Simulation summary

r²SCAN+D3(BJ) gives a substitutional antimony impurity at the sulfur site (Sb_S) (site 3 of 6) in TaWS₃Se in No. 156 (5.56% Sb doping) a lattice constant a of 3.273 Å, a lattice constant c of 25.41 Å, a mean distance from the doped site to its 3 nearest neighbours of 2.887 Å and a change in volume per atom of 1.761 %.

DFT (LDA) gives La₄Mn₃Co₅Ge₄ in No. 160 an energy of formation of -0.32 eV per atom.

HSE06@PBE predicts that the (100) surface of ZrO2 in P42/nmc (14.3 Å film) (remark: doubtful: the cells may differ in a second way, such as a distortion that only some of them made, so their differences needn't come from the stated change) has a theoretical band gap of 5.42 eV. When bulk ZrO2 (tetragonal, P42/nmc) is measured, the band gap is 5.8 eV.

DFT (PBE) predicts that a (112̄0)-oriented RhAl₃ surface in No. 187 (thickness t = 8.7 Å) has a work function of 4.15 eV.

HSE06@PBE predicts that the (110) surface of zinc-blende InP in F-43m (12.5 Å film) has a theoretical band gap of 1.78 eV. Experimentally, bulk InP (F-43m) has a band gap of 1.35 eV (300 K).

PET-OMAD-S+D3(BJ) (machine-learned potential) predicts that β-GaSe has a volume of 22.9 Å³ per atom. Experimentally, it has a volume of 24.24 Å³/atom (diffraction).

DFT (PBE) gives a (010)-oriented ZrTiO₄ surface in No. 7 (thickness t = 5.0 Å) an electron affinity of 4.48 eV.

PW91 predicts that the (110) surface of LaNiSi in I41md (5.9 Å film) has a density of states within about 0.2 eV of the Fermi level of 0.835 states/eV per atom.

BLYP predicts that a (001)-oriented rock-salt NiH surface (thickness t = 9.3 Å) (remark: doubtful) has a density of states within about 0.2 eV of the Fermi level of 0.568 states/eV per atom.

optB88-vdW predicts that a (110)-oriented body-centered cubic Au surface (thickness t = 9.2 Å) has a work function of 5.28 eV. Experimentally, Au (fcc, Fm-3m) has a work function of 5.2 eV (single crystal, (110) face).

DFT (PBEsol) predicts that a (112̄0)-oriented Y₂CSe surface in No. 166 (thickness t = 5.6 Å) has a work function of 3.10 eV.

DFT (r2SCAN) predicts that a nanosheet of WMoS₄ has an electron affinity of 4.26 eV.

DFT (LDA) gives a nanosheet of HfS₂ in No. 194 (2 layers thick) an electron affinity of 6.22 eV.

DFT (PBE) gives a (112̄0)-oriented Sc₂CO surface in No. 187 (thickness t = 7.5 Å) a theoretical smallest direct gap of 0.271 eV.

PET-OMAD-S (machine-learned potential) gives the (11-20) surface of AuInSe2 in R3m (4.3 Å film) a surface energy of 0.09 J/m².

DFT (r2SCAN) predicts that Ti4NiAl11 in P4mm has a density of states within about 0.4 eV of the Fermi level of 0.423 states/eV per atom, a spin polarisation near the Fermi level of -3.32 % and a largest spin moment on one atom of 0.613 μB.

rev-vdW-DF2 gives a substitutional tantalum impurity at the thorium site (Ta_Th) in ThSc₃As₄ in No. 221 (1 of 4 replaced) (remark: doubtful: it includes the strain energy of another functional's geometry) a substitution energy of 1.39 eV.

rSCAN gives a substitutional arsenic impurity at the silicon site (As_Si) in Co₂HfSi₂ in No. 139 (1 of 10 replaced) a density of states within about 0.4 eV of the Fermi level of 0.502 states/eV per atom.

DFT (LDA) predicts that W₂Re in No. 69 has a volume of 15.1 Å³ per atom.

PBE+D3(BJ) predicts that P substituting for S (site 2 of 2) in TiSnS2Se2 in P3m1 (12.5% P) has a lattice constant a of 3.601 Å, a lattice constant c of 11.50 Å, a mean distance from the doped site to its 3 nearest neighbours of 2.566 Å and a change in volume per atom of -2.153 %.

DFT (PBE) gives the (100) surface of CoAgSn2 in Pmn21 (7.8 Å film) a work function of 4.01 eV.

MEAM (force field) predicts that D022 VPd₃ has a volume of 14.5 Å³ per atom. Experiment gives VPd3 (I4/mmm) a volume of 14.34 Å³/atom (diffraction).

DFT (PBE) predicts that a nanosheet of WO₂ in No. 160 (1L) has an electron affinity of 5.32 eV.

PBE+D3(BJ) predicts that Hf₂ZrSSe₅ in No. 8 has a volume of 23.9 Å³ per atom.

DFT (PBE) predicts that a (010)-oriented BiSb surface in No. 11 (thickness t = 11.2 Å) has a surface energy of 0.37 J/m².

revPBE+D3(BJ) gives the (101) surface of CaCdF4 in P4/mmm (9.5 Å film) an electron affinity of 3.65 eV.

DFT (PBE) predicts that a neutral Zn-on-Ge antisite in chalcopyrite ZnGeP2 in I-42d (32-atom cell) has a theoretical widest gap near the Fermi level of 0.943 eV and a theoretical gap between filled and empty levels of 0.000 eV. Experimentally, undoped ZnGeP2 (I-42d) has a band gap of 2.0 eV (single crystal, absorption edge and electroreflectance).

DFT (LDA) predicts that the (001) surface of Sc2GaN3 in I4/mmm (13.2 Å film) (remark: doubtful: it includes the strain energy of another functional's geometry) has a surface energy of 1.25 J/m².

DFT (LDA) predicts that a neutral missing chlorine atom (v_Cl) in hexagonal CsMgCl₃ (30-atom supercell) (remark: doubtful) has a net spin moment of the cell of 0.000 μB and a largest spin moment on one atom of 0.000 μB.

DFT (PBE) predicts that a neutral missing oxygen atom (v_O) (4-fold site) in NaLiCu₂O₄ in No. 2 (24-atom cell, μi = μi(pure element)) has a defect formation energy of 1.70 eV.

PET-OMAD-S (machine-learned potential) gives the (001) surface of ullmannite-type PdSbS in P213 (6.3 Å film) a surface energy of 0.56 J/m².

DFT (PBEsol) predicts that In₃Ga₂P₂As₃ in No. 160 has a shear modulus (Hill average) of 33.63 GPa, a Young's modulus (Hill average) of 85.92 GPa, an elastic constant C11 of 114.5 GPa, an elastic constant C12 of 41.47 GPa, an elastic constant C13 of 35.12 GPa and an elastic constant C33 of 127.0 GPa.